Computed values

| crystal | symmetry | observed | method | result |
|---|---|---|---|---|
| Hf2Te | P63/mmc | - | r²SCAN | net moment 0.00 μB per atom |
| BaLaMn2O6 | P4/mmm | - | r²SCAN | energy of formation -2.82 eV per atom |
| Co2GeSe3 | P21 | - | r²SCAN | energy of formation -0.24 eV per atom |
| NaFe3O2N2 | Pc | - | r²SCAN | net moment 0.00 μB per atom |
| NiAs-type chromium monoselenide | - | density = 6.1 g/cm³ | r²SCAN | density 5.65 g/cm³; energy above competing phases 38 meV/atom; cohesive energy 3.69 eV/atom; states at Fermi level 0.31 per eV per atom |
| GdVB4 | P6/mmm | - | r²SCAN | energy of formation -0.67 eV per atom |
| BaMgZnAs2 | I-4m2 | - | HSE | calculated least direct gap 1.26 eV |
| MgF2·4H2O | C2/m | - | r²SCAN+D3 | calculated least direct gap 6.22 eV |
| lanthanum zinc titanate | P21/c | volume = 12.33 Å³/atom (diffraction) | r²SCAN | volume 12.4 Å³ per atom |
| europium(II) thiocyanate | C2/c | - | r²SCAN | shear modulus 17 GPa; Young's modulus 43 GPa |
| SnTe2S6 | Pa-3 | - | r²SCAN+rVV10 | energy of formation -0.03 eV per atom |
| oxygen | C2/m | - | r²SCAN+D4 | largest atomic moment 0.55 μB; magnetisation 0.00 T; lead of parallel spins over the best other order -21 meV per magnetic atom |